Simulation summary

Compound; Space group; Case; experiment; Functional; Volume per atom [Å³/atom]
GdNi4As2; P42/mnm; -; -; DFT (r2SCAN); 14.0
ilmenite-type zinc metagermanate; -; -; -; DFT (r2SCAN); 9.9
HfOSe; P4/nmm; -; -; r2SCAN+rVV10; 14.6
iron ruthenium iridium phosphide FeRuIrP2; P3m1; -; -; DFT (r2SCAN); 13.1
RbInCl2F2; P4/mmm; -; -; r2SCAN+rVV10; 23.9
cesium zinc arsenide CsZn2As2; I4/mmm; -; -; r2SCAN+rVV10; 25.0
Y-Zr-Bi compound YZr4Bi; Cmcm; -; -; DFT (r2SCAN); 25.2
zirconium tungsten gallium boride Zr3W2Ga3B; P63/mcm; -; -; DFT (r2SCAN); 16.2
lithium beryllium aluminum nitride LiBe4AlN4; P-3m1; -; -; DFT (r2SCAN); 7.3
CsTa3Se6; P31m; -; -; DFT (PBE); 31.4
Sc-Ru-In compound Sc2RuIn; P4/mmm; -; volume 19.23 Å³/atom (293 K, diffraction); r2SCAN+rVV10; 19.1
MgSnB2O6; R-3; -; volume 9.55 Å³/atom (diffraction); DFT (r2SCAN); 9.6
Gd-Pd compound GdPd; Cmcm; -; volume 22.41 Å³/atom (diffraction); DFT (r2SCAN); 22.9
lead gallium niobium oxide PbGaNbO6; P312; -; -; r2SCAN+rVV10; 11.7
AcOSe; Cmce; -; -; DFT (r2SCAN); 23.1
Th4CuAl7; R-3m; -; -; DFT (r2SCAN); 21.2
mercury gold telluride Hg4AuTe5; Imm2; without spin polarization; -; DFT (PBE); 35.4
YPdTe; F-43m; -; -; r2SCAN+rVV10; 24.0
hafnium disilicide; Pmmn; -; HfSi2 (Cmcm): volume 16.23 Å³/atom (diffraction); DFT (r2SCAN); 16.3
Cs3MgCl5; I4/mcm; -; -; r2SCAN+rVV10; 33.8
RbCeO2F; P4/mmm; -; -; r2SCAN+rVV10; 17.8
Nb2TcRhAs2; P21/m; -; -; DFT (r2SCAN); 15.5
In2O5P; P-1; -; volume 12.28 Å³/atom (diffraction); r2SCAN+rVV10; 12.3
actinium oxyiodide; P4/nmm; -; -; r2SCAN+rVV10; 27.8